[r²SCAN] LaAlSeS (Pm): cell volume per atom = 23.9 Å^3/atom
[BEEF-vdW] Ta4Cr3 (P6/mmm, no. 191), uniaxial strain ∥ [0001]: +3.6%: cell volume per atom = 15.9 Å^3/atom
[LDA] orthorhombic FeTe2, under 3 GPa: cell volume per atom = 19.3 Å^3/atom; vs experiment: FeTe2 (Pnnm) at ambient pressure: volume 21.44 Å³/atom (diffraction)
[HSE06] Al4BAs3Sb2 (R3m, no. 160), under 0.5 GPa: cell volume per atom = 23.4 Å^3/atom
[LDA] CsZnP (P63/mmc, no. 194): cell volume per atom = 26.3 Å^3/atom
[MACE-MPA-0 (machine-learned potential)] TaCuAl (Imma): cell volume per atom = 14.4 Å^3/atom
[r²SCAN+D4] CaBi2S4 (Cmcm, no. 63): cell volume per atom = 24.9 Å^3/atom
[PET-OMat-S (machine-learned potential)] Mg3La3CuAu2Zn3 (Imm2, no. 44): cell volume per atom = 22.3 Å^3/atom
[r²SCAN+rVV10] Cd2Zn3O5 (Cm, no. 8): cell volume per atom = 13.2 Å^3/atom
[r²SCAN] LaPdSi (I41md, no. 109), uniaxial strain ∥ [110]: +1.5%: cell volume per atom = 22.5 Å^3/atom
[PBEsol0] ZnSc2ZrN4 (I-4, no. 82): cell volume per atom = 13.8 Å^3/atom
[LAK] ScPdCoGa (F-43m, no. 216) (remark: not the ground state): cell volume per atom = 15.7 Å^3/atom
[r²SCAN] KGaSiSeS3 (P1, no. 1): cell volume per atom = 27.1 Å^3/atom
[r²SCAN] ZnGeN2 (R-3m, no. 166): cell volume per atom = 9.5 Å^3/atom; vs experiment: ZnGeN2 (Pna21): volume 11.40 Å³/atom (diffraction)
[HSE06] Ba2LaRuO6 (R-3, no. 148) (remark: not the ground state): cell volume per atom = 15.5 Å^3/atom; vs experiment: Ba2LaRuO6 (P-1): volume 15.59 Å³/atom (diffraction)
[PET-OMat-S (machine-learned potential)] W2IrCo (Pmmm): cell volume per atom = 14.3 Å^3/atom